Computed values

Bi12SiO20 (I23); HSE06, corrected for spin-orbit coupling; calculated minimum direct band gap 3.51 eV
Cs (Im-3m); revPBE+D3; lattice parameter a 6.178 angstrom; vs experiment: a = 6.079 Å (bcc)
AgBiP2S6 (P-1); BEEF-vdW (remark: it relaxed far from the starting structure); mean atomic volume 24.6 Å^3/atom; vs experiment: volume 21.67 Å³/atom (293 K, diffraction)
cubic HoN (Fm-3m); MS2; lattice parameter a 4.827 angstrom; vs experiment: a = 4.87 Å
AlB2-type TaB2 (P6/mmm); BEEF-vdW; second-order elastic constant C33 444 GPa; second-order elastic constant C44 212 GPa; second-order elastic constant C66 227 GPa
galaxite (MnAl2O4); revTPSS; incompressibility 190 GPa; vs experiment: bulk modulus 200 GPa (single crystal, Brillouin scattering)
langasite-type Ca3Ga3TaSi2O14; rev-vdW-DF2; G_iso 37.1 GPa; orientation-averaged Young's modulus 99.7 GPa; isotropic Poisson's ratio 0.344; second-order elastic constant C11 151 GPa; second-order elastic constant C12 74.1 GPa; second-order elastic constant C13 76.5 GPa; vs experiment: C11 159.8 GPa (4.2 K, ultrasonic pulse-echo), C12 74.6 GPa (296 K, at constant electric field), C13 77.6 GPa (296 K, at constant electric field)
Ni2VGa (Fm-3m); BLYP; lattice parameter a 5.888 angstrom; vs experiment: a = 5.806 Å (diffraction)
hexagonal Ba4Ge3S9Cl2 (P6_3); DFT-PBEsol; lattice parameter a 9.737 angstrom; length of lattice vector c 11.984 angstrom; vs experiment: a = 9.82, c = 12.054 Å (293 K, diffraction)
Ba3InS4Cl (I4/mcm); r²SCAN+D3; ΔHf -2.15 eV/atom
tetragonal FeTe (P4/nmm); B3LYP; Fe spin magnetic moment ms 3.30 μ_B; vs experiment: ordered moment 2 μB (for Fe, approximate, slightly off-stoichiometric)
Tl2O (R-3m); r²SCAN+D3; calculated bandgap 0.86 eV
L10 NbIr; optB86b-vdW; G_iso 111 GPa; orientation-averaged Young's modulus 293 GPa; isotropic Poisson's ratio 0.321; second-order elastic constant C11 455 GPa; second-order elastic constant C12 143 GPa; second-order elastic constant C13 201 GPa; vs experiment: Young's modulus 268 GPa (L1_0)
hcp Cd (P6_3/mmc); r²SCAN+rVV10; mean atomic volume 21.4 Å^3/atom; vs experiment: volume 21.59 Å³/atom (diffraction)
cubic BaTiO3 (Pm-3m); DFT-r2SCAN; incompressibility 181 GPa; vs experiment: bulk modulus 200 GPa (cubic perovskite)
tephroite (Mn2SiO4); r²SCAN+D4; mean atomic volume 11.4 Å^3/atom; vs experiment: volume 11.62 Å³/atom (diffraction)
perovskite KMgF3 (Pm-3m); DFT-PBEsol; ΔHf -3.29 eV/atom
tetragonal ZnBr2 (I4_1/acd); OFR2; ΔHf -0.92 eV/atom; vs experiment: formation enthalpy -329.7 kJ/mol (tetragonal, 298 K)
C15 SmRh2; optB88-vdW (remark: 4f moments left out); magnetic moment 0.00 μB/atom; vs experiment: saturation moment per atom 0.177 μB (cubic Laves)
scheelite-type CaMoO4 (I41/a); r²SCAN+D4 (remark: without LO-TO splitting); highest-frequency Γ mode without LO–TO splitting 898 cm⁻¹; vs experiment: highest zone-centre phonon 880 cm⁻¹ (scheelite, powder, Raman)
cubic V3Si; vdW-DF2; second-order elastic constant C33 220 GPa; second-order elastic constant C44 51.7 GPa; second-order elastic constant C66 51.7 GPa; vs experiment: C44 80.99 GPa (A15, single crystal, 298 K)
vacancy-ordered double perovskite Rb2SnBr6 (Fm-3m), on the r2SCAN+rVV10 structure; DD-r²SCANH with spin-orbit coupling; calculated bandgap 3.37 eV
scheelite-type PbMoO4; DFT-HSE06; mean atomic volume 15.2 Å^3/atom; vs experiment: volume 14.88 Å³/atom (diffraction)
orthorhombic Ir2S3 (Pbcn); HSE06+D3; mean atomic volume 15.1 Å^3/atom
orthorhombic CsGdCdSe3 (Cmcm); HSEsol; Gd spin magnetic moment ms 7.01 μ_B
antifluorite Li2Se; LAK; mean atomic volume 18.2 Å^3/atom; vs experiment: volume 18.05 Å³/atom (diffraction)
orthorhombic LiMnPO4 (Pnma); HSEsol; calculated bandgap 5.21 eV
spinel-type K2Hg(CN)4; r²SCAN+D3; lattice parameter a 12.742 angstrom; vs experiment: a = 12.76 Å (spinel)
tetragonal EuIr2Si2 (I4/mmm); RPBE; mean atomic volume 17.6 Å^3/atom; vs experiment: volume 16.78 Å³/atom (diffraction)
tetragonal Tl4CdI6 (P4/mnc); r²SCAN+rVV10, corrected for spin-orbit coupling; ΔHf -0.67 eV/atom
elpasolite Cs2AgBiBr6; PBE+D3 (remark: the highest polar mode's); zone-center transverse-optic mode frequency ωTO 142 cm⁻¹
lead chlorapatite (Pb5(PO4)3Cl); PBE0; ΔHf -1.93 eV/atom